{"compound": "rhombohedral IrGaSe3", "space_group": "No. 160", "method": "r2SCAN+D4", "ΔEf [eV per atom]": -0.51}
{"compound": "rhombohedral HfGeBr3Cl3", "space_group": "No. 146", "system": "(10-11) surface", "method": "r2SCAN", "remark": "perhaps lowered by a distortion", "surface energy [J m⁻²]": 0.12}
{"compound": "ZnSe", "space_group": "P4/nmm", "method": "optB86b-vdW", "calculated density [g/cc]": 5.37, "energy relative to the most stable decomposition products [meV atom⁻¹]": 166, "measured": "ZnSe (F-43m): density 5.266 g/cm³"}
{"compound": "Ga7Te10", "space_group": "R32", "method": "r2SCAN+rVV10", "magnetic moment per atom [Bohr magnetons per atom]": 0.00}
{"compound": "orthorhombic NiCs5O4", "space_group": "No. 61", "method": "r2SCAN+U", "shear modulus μ [GPa]": 7, "E-modulus [GPa]": 19}
{"compound": "rhombohedral Zn3Au4Mg", "space_group": "No. 166", "method": "r2SCAN, from the Fermi surface", "⟨ωp⟩ [eV]": 8.47}
{"compound": "GeSiTe3", "space_group": "P-31m", "method": "r2SCAN+D4", "bulk modulus B0 [GPa]": 28}
{"compound": "CoHf2NbS6", "space_group": "R-3", "method": "r2SCAN", "calculated density [g/cc]": 6.15, "energy relative to the most stable decomposition products [meV atom⁻¹]": 92, "E_coh per atom [eV per atom]": 5.55, "N(EF) [per eV per atom]": 0.28}
{"compound": "Fe7Ta6 μ phase", "method": "r2SCAN", "shear modulus μ [GPa]": 103, "E-modulus [GPa]": 261, "measured": "Young's modulus 269 GPa (nanoindentation)"}
{"compound": "SrCuAl3", "space_group": "I4mm", "system": "spin-orbit: if heavy", "method": "r2SCAN", "r2SCAN square-wire resistivity ρ (w = 8 nm, T = 300 K, any SOC correction included) [μΩ-cm]": 25.0}
{"compound": "SrCa3Al4Si4", "space_group": "P-6m2", "method": "r2SCAN", "shear modulus μ [GPa]": 43, "E-modulus [GPa]": 104}
{"compound": "monoclinic Zr3ScN3", "space_group": "No. 8", "method": "PBEsol", "calculated density [g/cc]": 6.40, "energy relative to the most stable decomposition products [meV atom⁻¹]": 14, "N(EF) [per eV per atom]": 0.29}
{"compound": "HgS", "space_group": "Pnma", "system": "temperature: 300", "method": "Boltzmann equation in r2SCAN+rVV10", "r2SCAN BTE lattice thermal conductivity at 300 K, averaged over x, y and z [W m-1 K-1]": 1.39, "smallest principal value of the lattice thermal conductivity tensor at 300 K from the Boltzmann transport equation with r²SCAN [W m-1 K-1]": 0.73, "max/min LTC anisotropy at 300 K (DFT-r2SCAN + BTE)": 3.44, "average phonon linewidth-to-frequency ratio at 300 K from the Boltzmann transport equation with r2SCAN [%]": 5.48, "wave-like tunneling fraction of the lattice thermal conductivity at 300 K from the Boltzmann transport equation with r2SCAN [%]": 7.96}
{"compound": "cubic Cr3Mg13S16", "space_group": "No. 204", "method": "r2SCAN", "ΔEf [eV per atom]": -1.52}
{"compound": "hexagonal Rh2Al4O9", "space_group": "No. 182", "method": "HSE06", "calculated direct band gap [eV]": 4.22, "calculated fundamental gap including spin–orbit effects [eV]": 4.15, "calculated density [g/cc]": 5.33, "energy relative to the most stable decomposition products [meV atom⁻¹]": 46}
{"compound": "cubic Au3Lu3Sb4", "space_group": "No. 220", "method": "PBEsol, at 300 K with vibrations", "finite-temperature volume V at 300 K (DFT-PBEsol, vibrations included) [Å³/atom]": 23.11}
{"compound": "Sc3C4", "space_group": "P4/mnc", "method": "r2SCAN", "bulk modulus B0 [GPa]": 121, "measured": "bulk modulus 144 GPa"}
{"compound": "orthorhombic NbMg6O8", "space_group": "No. 65", "method": "r2SCAN with independent particles and G0W0's gap", "independent-particle electronic dielectric constant": 3.42, "maximum theoretical power conversion efficiency (PCE) of a solar absorber layer 500 nm thick [%]": 3.8, "α(589 nm) [per μm]": 0.00}
{"compound": "Al6Sb4O15", "space_group": "P3", "method": "HSE06", "calculated bandgap energy [eV]": 4.24}
{"compound": "layered CrLiO2", "method": "r2SCAN+U", "calculated density [g/cc]": 4.33, "energy relative to the most stable decomposition products [meV atom⁻¹]": -139}
{"compound": "rhombohedral Cs3Rb5S4H4I4", "space_group": "No. 160", "method": "HSE06", "calculated bandgap energy [eV]": 4.57}
{"compound": "orthorhombic PbCdK2", "space_group": "No. 63", "method": "r2SCAN+rVV10", "calculated density [g/cc]": 4.40, "energy relative to the most stable decomposition products [meV atom⁻¹]": -28, "E_coh per atom [eV per atom]": 1.82}
{"compound": "LiVS2", "space_group": "P-3m1", "method": "r2SCAN", "atomic volume [Å³/atom]": 15.8, "measured": "volume 15.19 Å³/atom (diffraction)"}
{"compound": "tetragonal GaLaN2", "space_group": "No. 122", "method": "r2SCAN", "calculated density [g/cc]": 6.77, "energy relative to the most stable decomposition products [meV atom⁻¹]": 146, "E_coh per atom [eV per atom]": 5.05}
{"compound": "Nd2CuSbO7", "space_group": "Imma", "method": "r2SCAN+U", "shear modulus μ [GPa]": 90, "E-modulus [GPa]": 230}
{"compound": "orthorhombic SnMgAsP", "space_group": "No. 24", "system": "wavelength: 470, thickness: 500, diameter: 20, bias: 1.2, gap: HSE06, bands: semilocal", "method": "a photodiode's simulation (drift-diffusion, with HSE06's gap and AMSET on r2SCAN's bands)", "quantum efficiency under 470 nm illumination [%]": 100, "saturation photocurrent per unit area [A/cm²]": 8867.1}
{"compound": "tetragonal Nb2TiC3", "space_group": "No. 141", "method": "r2SCAN", "relative width of the superconducting gap distribution on the Fermi surface in r2SCAN, with any spin-orbit coupling correction [%]": 41, "clean-limit London penetration depth (r2SCAN, with any spin-orbit correction) [nm]": 44, "r2SCAN superconducting coherence length in the clean limit, including any spin-orbit correction [nm]": 81, "electron–phonon coupling constant times mean square phonon energy (r2SCAN, including any spin–orbit correction) [meV²]": 1298, "ω_log [meV]": 33.2}
{"compound": "TaAlSi", "space_group": "Fdd2", "method": "G0W0@r2SCAN", "G0W0 quasiparticle lifetime of electrons 2 eV above the Fermi level [fs]": 9.3, "hot-electron inelastic mean free path at 2 eV calculated with G0W0 [nm]": 3.1, "hot-electron inelastic mean free path at 5 eV calculated with G0W0 [nm]": 1.1, "G0W0 quasiparticle lifetime of holes 2 eV below the Fermi level [fs]": 5.8, "inelastic mean free path (IMFP) of 2 eV holes from G₀W₀ [nm]": 2.0}
{"compound": "tetragonal GaSbO4", "space_group": "No. 113", "system": "(110) surface", "method": "r2SCAN+rVV10", "surface energy [J m⁻²]": 1.47}
{"compound": "monoclinic Mo2ScO6", "space_group": "No. 4", "method": "Boltzmann equation in the hybrid HSE06", "remark": "without scattering by spins", "ratio of largest to smallest principal lattice thermal conductivity at 300 K from the phonon Boltzmann equation at the HSE06 level": 1.23, "lattice thermal conductivity along the least conductive direction at 300 K (BTE, HSE06) [W m-1 K-1]": 8.69, "average lattice thermal conductivity at 300 K (HSE06) [W m-1 K-1]": 9.61}
{"compound": "cubic IrSn3F3", "space_group": "No. 204", "method": "r2SCAN+rVV10", "atomic volume [Å³/atom]": 18.5}
{"compound": "rhombohedral Rb2BrCl5", "space_group": "No. 166", "system": "(10-10) surface", "method": "r2SCAN+rVV10", "surface energy [J m⁻²]": 0.22}